Calculated properties

crystal & space group & theory & result & observed \\
\hline
LiSnAs & P63mc & r2SCAN & atomic volume 23.7 Å³ per atom & - \\
In2 O4 W1 & I$\bar{4}$2d & PBE & ρ$_{calc}$ 4.91 g/cm³; E$_{coh}$ 5.22 eV atom⁻¹ & - \\
double perovskite La$_{2}$MgTiO$_{6}$ & - & r2SCAN & atomic volume 12.2 Å³ per atom & volume 12.10 Å³/atom (diffraction) \\
Cl4 Fr2 Pd1 & I4/mmm & HSE06 with spin-orbit coupling & HSE06 direct–fundamental gap difference including SOC 0.00 eV; E$_{g}$(HSE06) − E$_{g}$(HSE06+SOC) 0.07 eV & - \\